| Formula | Symmetry | System | Functional | Remark | Computed band gap [eV] | expt. |
|---|---|---|---|---|---|---|
| InTl3O6 | No. 148 | - | HSE06 | - | 0.82 | - |
| SnPb3Te4 | No. 123 | - | HSE06 | - | 0.65 | - |
| NiTaTe2 | No. 53 | - | HSE06 | - | 0.00 | - |
| BaCu2Se2 | I4/mmm | - | HSE06 | - | 1.22 | BaCu2Se2 (Pnma): band gap 1.63 eV (diffuse reflectance) |
| AlZnAsSe | No. 160 | start: r²SCAN | GW (G₀W₀@r²SCAN) | - | 2.85 | - |
| Sn15HfTe16 | No. 166 | - | HSE06 | - | 0.00 | - |
| Ca4Fe9O17 | C2 | - | HSE06 | - | 0.00 | - |
| NbCuK2S4 | No. 70 | - | DD-r²SCANH with spin-orbit coupling | - | 3.81 | - |
| InMgCuTe3 | No. 8 | - | HSE06 | - | 1.37 | - |
| CoEr2Ge6 | No. 64 | - | r²SCAN+rVV10 | 4f levels left out | 0.00 | - |
| Mo8AlGa15O48 | No. 42 | - | r²SCANh | - | 1.86 | - |
| defect chalcopyrite cadmium gallium telluride | - | - | HSE06+D3 | - | 1.84 | - |
| Na3SI | No. 62 | - | r²SCAN+rVV10 | - | 3.08 | - |
| cadmium chromate | No. 88 | start: r²SCAN | GW (G₀W₀@r²SCAN) | - | 2.94 | - |
| V2RaO6 | No. 62 | - | HSE06 | - | 4.38 | - |
| Mo6RuGa | Pm-3 | - | r2SCAN | - | 0.00 | - |
| Hf3Sr4O10 | No. 139 | - | r2SCAN | - | 4.30 | - |
| Y3C2 | No. 70 | - | PBEsol | - | 0.00 | - |
| Sc3Ni2Ir | P4/mmm | - | r²SCAN+rVV10 | - | 0.00 | - |
| Ca2Na3SbS6 | No. 12 | - | HSE06 | - | 1.90 | - |
| TaSr2N3 | No. 15 | start: r²SCAN | GW (G₀W₀@r²SCAN) | - | 3.80 | - |
| Ca3In2Ge3O12 | Ia-3d | - | DD-r²SCANH with spin-orbit coupling | - | 6.05 | - |
| Sn3NiHf5 | No. 193 | - | LDA | - | 0.00 | - |
| MgBe2As2 | P-3m1 | - | HSE06 | - | 0.96 | - |
| ZnMg3S4 | No. 31 | - | HSE06 | - | 4.26 | - |
| zinc pyrovanadate | No. 2 | - | r2SCAN | - | 2.43 | - |
| cadmium pyrovanadate | No. 12 | - | an optimally tuned hybrid with spin-orbit coupling | - | 4.42 | - |
| CaRu15C64O64 | C2/m | - | HSE06 | - | 1.84 | - |
| Cd4MgO5 | No. 87 | - | DD-r²SCANH with spin-orbit coupling | - | 1.96 | - |
| ZrZnN2 | No. 141 | - | HSE06 | - | 1.78 | - |
| tristrontium tungstate | No. 148 | - | HSE06 | - | 4.62 | - |
| SbTeSe4 | No. 2 | - | r²SCAN+rVV10 | - | 1.21 | - |